tetragonal BeMgZn₂S₄ (space group P4̄2m), ε_biax = -1.5% in the (100) plane; DFT-PBEsol; static dielectric constant: 8
tetragonal scheelite bismuth vanadium tetraoxide (space group I4₁/a), +2% biaxial strain in (001), no Poisson relaxation; DFT-PBEsol; static dielectric constant: 125; vs experimental value: unstrained BiVO4 (C2/c): static permittivity 68 (polycrystal, microwave measurement at 5 GHz)
trigonal Th₂NAsO (space group P3m1), ε_biax = +1% in the (0001) plane; DFT (r2SCAN); static dielectric constant: 26
monoclinic BaTaNbO₆ (space group Cm), under uniaxial strain of +1.5% in the [001] direction, other dimensions fixed; DFT-PBEsol; static dielectric constant: 16
monoclinic Ag₂Au₂SnPbO₄ (space group C2), ε_biax = +1% in the (001) plane; DFT (r2SCAN) (remark: doubtful); static dielectric constant: 14
BaIn2O4 (space group I41/amd); DFT-PBEsol; static dielectric constant: 11
monoclinic CsNa₂TlCl₄ (space group P2/m); DFT (r2SCAN); static dielectric constant: 13
rhombohedral Ca₂In₄S₇O (space group R3m); DFT-PBEsol (remark: doubtful); static dielectric constant: 14
zinc-blende CdTe (space group F-43m), +1.5% uniaxial strain along [110]; DFT (r2SCAN) (remark: doubtful); static dielectric constant: 11; vs experimental value: unstrained CdTe (F-43m): static permittivity 10.6 (300 K)
orthorhombic indium orthovanadate (InVO₄) (space group Cmcm), uniaxial [100] strain of -1.6%; DFT-PBEsol; static dielectric constant: 9
monoclinic CaPtAs₂O₈ (space group C2/m), +2% biaxial strain in (001), no Poisson relaxation; DFT (r2SCAN); static dielectric constant: 12
Sr2ZnO2I2 (space group C2/m); DFT (r2SCAN); static dielectric constant: 11
rock-salt aluminium nitride; DFT (r2SCAN); static dielectric constant: 18; vs experimental value: AlN (wurtzite, P63mc): static permittivity 8.5 (300 K)
cubic Ba₂TlTaO₆ (space group Fm3̄m), cell parameters taken from Ra₂TlTaO₆; DFT-PBEsol; static dielectric constant: 80
triclinic ordered Cs₀.₇₅K₀.₂₅HO (space group P1); DFT-PBEsol (remark: doubtful: it relaxed to a cell whose proportions differ from the given one's by over 8%); static dielectric constant: 12
hexagonal ordered Rb₀.₅Cs₀.₅YS₂ (space group P6̄m2); DFT-PBEsol; static dielectric constant: 12
rhombohedral Ti₃Si₄C₇ (space group R3m), ε_biax = -1% in the (101̄0) plane; DFT-PBEsol (remark: doubtful); static dielectric constant: 19
Zn4S2SeTe (space group Pm), +0.8% uniaxial strain along [100]; DFT (r2SCAN); static dielectric constant: 9
La3AgO6 (space group P2/m); DFT (r2SCAN); static dielectric constant: 19
orthorhombic Ba₂ZnO₃ (space group Pnma); r2SCAN+D3(BJ)-ATM; static dielectric constant: 16
monoclinic BeCd₅S₄Se₂ (space group Cm); DFT (r2SCAN); static dielectric constant: 11
KCd2InSe4 (space group I-42m); r2SCAN+D3(BJ)-ATM (remark: doubtful: it relaxed to a cell whose proportions differ from the given one's by over 8%); static dielectric constant: 11
RbLi2YCl6 (space group R-3), at 6 GPa; DFT (r2SCAN); static dielectric constant: 7
cotunnite hafnium(IV) oxide (space group Pnma), ε_biax = -2.4% in the (001) plane; DFT-PBEsol; static dielectric constant: 22; vs experimental value: unstrained HfO2 (phase not stated): static permittivity 25 (298 K)